DFT results

Formula; Symmetry; Case; lab value; Method; Remark; Result
CoB; Cmcm; -; CoB (Pnma): volume = 7.86 Å³/atom (diffraction); DFT (PBE); -; volume 8 Å3/atom
YO(OH); #29; -; -; r2SCAN+rVV10; -; formation energy per atom -2.9 eV atom⁻¹
SrPt5Te; P4/mmm; -; -; r2SCAN meta-GGA; -; bulk elastic modulus 141 GPa
Ni3Se4; Fd-3m; -; -; r2SCAN meta-GGA; -; bulk elastic modulus 88 GPa
VO; P63/mmc; -; -; r2SCAN meta-GGA; -; net spin moment 1.5 μB per atom
Hf₂InN; #194; -; -; r2SCAN meta-GGA; -; "theoretical density 12.05 g/cm3; E_compound − E_competing phases -27 meV per atom; cohesion energy 6.11 eV atom⁻¹; total density of states (TDOS) at E_F 0.36 per eV per atom"
LiMnS2; C2/m; -; -; r2SCAN meta-GGA; -; formation energy per atom -1.1 eV atom⁻¹
AgLaO₂; #166; -; -; DFT (PBE); -; volume 20 Å3/atom
K₂Ba₄S₅; #10; -; -; HSE06 under pressure (with r2SCAN+rVV10's cells and pressures); -; "volume deformation potential a_V of the HSE06 gap 0.49 eV; HSE06 minimum direct gap deformation potential dE_g^dir/d ln V 0.49 eV"
Sr₃Ga₂As₄; #15; -; -; r2SCAN meta-GGA; -; volume 27 Å3/atom
Pd₁₃Ga₅; #12; -; -; DFT (PBE); -; formation energy per atom -0.5 eV atom⁻¹
AgAuF₄; #127; -; -; rev-vdW-DF2; -; net spin moment 0.0 μB per atom
CsFeF₄; #121; -; -; r2SCAN meta-GGA; -; "theoretical density 3.08 g/cm3; E_compound − E_competing phases 134 meV per atom; cohesion energy 4.18 eV atom⁻¹"
LiLuGe₂O₆; #146; -; -; r2SCAN meta-GGA; -; formation energy per atom -2.4 eV atom⁻¹
Ag₃Au₂In₅Se₁₀; #5; -; -; HSE06 hybrid DFT; -; theoretical electronic band gap 1.0 eV
LuInO₃; #161; -; LuInO3 (P63cm): density = 8.3 g/cm³; r2SCAN meta-GGA; -; "theoretical density 8.49 g/cm3; E_compound − E_competing phases 49 meV per atom; cohesion energy 5.86 eV atom⁻¹"
CsPtBi; #198; -; -; r2SCAN meta-GGA; -; net spin moment 0.0 μB per atom
TiF₂; #225; -; volume = 11.42 Å³/atom (diffraction); r2SCAN meta-GGA; -; volume 11 Å3/atom
Li₂AgF₄; #139; -; -; r2SCAN meta-GGA; -; "theoretical density 4.01 g/cm3; E_compound − E_competing phases 109 meV per atom; cohesion energy 3.64 eV atom⁻¹"
FeRe₃O₁₂; #214; -; -; r2SCAN+U; the magnetic order is undecided; "maximum atomic magnetic moment μ_max 4.06 Bohr magnetons; J_s 0.00 T; lowest energy among non-FM spin configurations, referenced to FM 0.0 meV per magnetic atom"
ScMoC₂; #194; -; -; r2SCAN meta-GGA; -; formation energy per atom -0.3 eV atom⁻¹
YAu2Ga3; P6/mmm; -; -; r2SCAN meta-GGA; -; net spin moment 0.0 μB per atom
HgCl; Cmcm; -; -; HSE06 hybrid DFT; -; theoretical E_g (direct) 4.02 eV
Tl₄Ca₃F₁₂; #166; -; -; r2SCAN meta-GGA; -; net spin moment 0.0 μB per atom
MnNi₂BeP; #129; -; -; r2SCAN+rVV10; -; "theoretical density 6.54 g/cm3; E_compound − E_competing phases 34 meV per atom; cohesion energy 4.69 eV atom⁻¹; total density of states (TDOS) at E_F 0.39 per eV per atom"
CsNbN₂; #227; -; -; r2SCAN+rVV10; -; volume 22 Å3/atom
PtP; #194; -; -; DFT (PBE); -; "theoretical density 11.67 g/cm3; E_compound − E_competing phases 313 meV per atom; cohesion energy 4.78 eV atom⁻¹; total density of states (TDOS) at E_F 0.45 per eV per atom"
Na2FeP; P4/nmm; -; -; r2SCAN meta-GGA; -; "theoretical density 2.55 g/cm3; cohesion energy 2.88 eV atom⁻¹; total density of states (TDOS) at E_F 0.246 per eV per atom"
WNi₆Be; #123; -; -; r2SCAN meta-GGA; -; "theoretical density 10.58 g/cm3; cohesion energy 5.08 eV atom⁻¹; total density of states (TDOS) at E_F 0.236 per eV per atom"
Na2PtC2; P-3m1; -; -; r2SCAN meta-GGA; -; formation energy per atom -0.1 eV atom⁻¹
BaTi₃Sb₅; #191; no spin; -; r2SCAN meta-GGA; -; formation energy per atom -0.6 eV atom⁻¹
Cu₂ZrF₁₀; #187; -; -; r2SCAN meta-GGA; -; net spin moment 0.3 μB per atom